HSE06@PBE predicts that InGa₆AlN₈ (Cm, No. 8) (+3% strain along the [100] axis, no transverse cell relaxation) has a theoretical energy band gap of 2.4 eV.

DFT-PBEsol predicts that V2SeS (Pmmn) (-1.6% biaxial strain in the (010) plane) has a longest center-to-vertex distance in the S coordination polyhedron of 2.314 Å and a lattice strain perpendicular to the (010) planes of 1.137 %.

DFT-PBEsol gives cubic Ti₃Sb (uniaxially strained by -3% along [110]) an electronic DOS in a window of about ±0.2 eV centered on the Fermi energy of 1.635 states/eV per atom.

GFN1-xTB (tight binding) predicts that zinc blende aluminium phosphide has a B_0 of 71 GPa. In the lab, it shows a bulk modulus of 95 GPa.

DFT (LDA) gives Pt2Pd2GeSi3 (Pm) (at 20 GPa) an electronic DOS in a window of about ±0.2 eV centered on the Fermi energy of 0.230 states/eV per atom.

DFT-PBEsol predicts that CaCo2ZrO6 (P4/mmm) (remark: doubtful) has an electronic DOS in a window of about ±0.2 eV centered on the Fermi energy of 0.417 states/eV per atom.

r²SCAN+D3(BJ) predicts that GaSbCl₃I₃ (P3, No. 143) has an electron effective mass of 0.76 m0.

DFT-PBEsol predicts that V2O5 (Cmmm) has an electronic DOS in a window of about ±0.2 eV centered on the Fermi energy of 0.167 states/eV per atom.

MACE-MPA-0 (machine-learned potential) predicts that LiNbO3-type manganese(II) titanate ((0001) in-plane biaxial strain of -1.5%) has an average volume per atom of 11 A^3/atom. Experimentally, unstrained MnTiO3 (R-3) has a volume of 10.89 Å³/atom (diffraction).

DFT (r2SCAN) predicts that rutile vanadium dioxide (P4₂/mnm, No. 136) has an isotropic shear modulus μ (Hill approximation) of 123.9 GPa, a polycrystalline Young's modulus (Hill) of 318.0 GPa, an elastic stiffness constant C11 of 323.8 GPa, an elastic stiffness constant C12 of 232.2 GPa, an elastic stiffness constant C13 of 151.7 GPa and an elastic stiffness constant C33 of 486.5 GPa.

PBE+U gives CuGaW₂O₈ (P2, No. 3) a theoretical energy band gap of 0.9 eV.

rev-vdW-DF2 gives PtMoSeTe₃ (P3m1, No. 156) a crystal density of 8.565 g/cm3, an average nearest-neighbor distance ⟨d_NN⟩ of 2.678 Å, a cell length a of 3.555 Å, a unit-cell parameter c of 13.33 Å and an average Pt-site bond length (6 nearest neighbors) of 2.715 Å.

MEAM (force field) predicts that MnCo3 (C2/m) has a B_0 of 187 GPa.

GFN1-xTB (tight binding) predicts that InGa3N3Sb (Pmm2) (+1.6% uniaxial strain along [100]) has an average volume per atom of 16 A^3/atom.

DFT (LDA) gives tungsten diselenide (WSe₂) (P4₂/mnm, No. 136) a lowest zone-centre optic mode frequency (negative when imaginary) of -54.15 cm^-1.

PET-OMAD-S (machine-learned potential) gives Li₈HfO₆ (R3̄, No. 148) ((0001) in-plane biaxial strain of +3.6%) an average volume per atom of 9 A^3/atom.